DFT results

According to PET-OMat-S (machine-learned potential), spinel CdIn2O4 (uniaxial strain ∥ [001]: +1%) has a V/N of 14.5 Å³ per atom. In experiments on unstrained CdIn2O4 (Fd-3m), the volume is 13.75 Å³/atom (diffraction).
At the PBEsol level, NbRh2Al [P4/mmm] (constrained to the MoRh2Al lattice) shows a calculated bandgap of 0.00 eV.
At the r2SCAN level, KNa2Au3SbP [R3m] shows a reciprocal of the direction-averaged inverse hole effective mass of 0.208 m₀.
At the PET-MAD-S 1.6 (machine-learned potential) level, Ba2N2F [C2/c] (biaxially strained by -1% in the (001) plane) (remark: without LO-TO splitting) shows a highest optical phonon frequency at Γ of 1323 1/cm.